Calculated properties

Formula; Space group; Method; Remark; V/N [Å3/atom]; measured
trigonal As1 Ga3 Sb2; P3m1, trigonal; PET-OMat-S (machine-learned potential); -; 28; -
SrNi2Ge2; I4/mmm; PET-OMat-S (machine-learned potential); -; 18; -
trigonal S1 Se1 W1; P3̄m1, trigonal; PET-OMat-S+D3(BJ) (machine-learned potential); -; 19; -
monoclinic ordered Si₀.₅Ge₀.₅O₂; P2₁, monoclinic; SevenNet-0 (machine-learned potential); -; 16; -
trigonal Ag3 Cd1 Li2; P3̄m1, trigonal; LDA; -; 15; -
zinc-blende InAs; F-43m; MACE-MPA-0 (machine-learned potential); -; 30; volume 27.79 Å³/atom (diffraction)
Ca2MgP2O8; R-3m; MACE-MPA-0 (machine-learned potential); -; 11; -
trigonal K2 Pt1 Si2; P3̄m1, trigonal; r2SCAN; -; 37; -
tetragonal ordered Al₀.₅In₀.₅; P4/mmm, tetragonal; PBE; -; 22; -
rhombohedral Al2 Ga1 Lu1 O6; R3, rhombohedral; PBEsol; -; 10; -
monoclinic Al1 B1 P2; Cm, monoclinic; vdW-DF2; -; 17; -
TiGe2O6; C2; SevenNet-0 (machine-learned potential); -; 16; -
hexagonal B1 Si2 Ti6; P6̄2m, hexagonal; PET-OMAD-S (machine-learned potential); -; 14; volume 14.86 Å³/atom (diffraction)
hexagonal In; P6₃/mmc, hexagonal; revPBE+D3(BJ); -; 26; In (I4/mmm): volume 26.02 Å³/atom (diffraction)
tetragonal ordered Si₀.₅Ge₀.₅; I4̄m2, tetragonal; PET-OMAD-S (machine-learned potential); -; 21; -
trigonal ordered InSe₀.₅S₀.₅; P3m1, trigonal; PET-MAD-S 1.6+D3(BJ) (machine-learned potential); -; 28; -
Ca6SiGeO2; Imm2; PBEsol; -; 20; -
AgCuAl; C2/m; PBEsol; -; 14; -
CuAu-I Ga₀.₅Al₀.₅As; -; optB88-vdW; -; 24; -
TaNb2V3N6; P-6; PET-MAD-S 1.6 (machine-learned potential); -; 11; -
tetragonal O6 Sn1 Sr2 Zr1; P4/mmm, tetragonal; PBEsol; -; 14; -
monoclinic ordered Zr₀.₅Ti₀.₅O₂; P2₁/m, monoclinic; SevenNet-0 (machine-learned potential); -; 19; -
wurtzite CdSe; -; PBEsol+D3; -; 28; volume 28.05 Å³/atom (diffraction)
PdS; P42/mmc; revTPSS; -; 19; PdS (P42/m): volume 17.07 Å³/atom (diffraction)
monoclinic Al1 O3 Sc1; C2/m, monoclinic; PBEsol; -; 11; Al1 O3 Sc1 (Pnma): volume 9.30 Å³/atom (diffraction)
monoclinic Al2 As1 Ga2 Sb3; Pm, monoclinic; r2SCAN; -; 27; -
YNi5; P6/mmm; PBEsol; -; 13; volume 13.65 Å³/atom (diffraction)
zinc-blende BP; F4̄3m, cubic; PET-OMat-S (machine-learned potential); -; 12; volume 11.68 Å³/atom (diffraction)
Pt; -; PBEsol; -; 15; volume 15.08 Å³/atom (diffraction)
trigonal Cr1 N2 W1; P3m1, trigonal; PBE; doubtful; 9; -
orthorhombic Ca1 Ir1 O1 S2; Cmcm, orthorhombic; SevenNet-l3i5 (machine-learned potential); -; 17; -
tetragonal Nb1 O4 Zr1; P4̄m2, tetragonal; SevenNet-0 (machine-learned potential); -; 11; -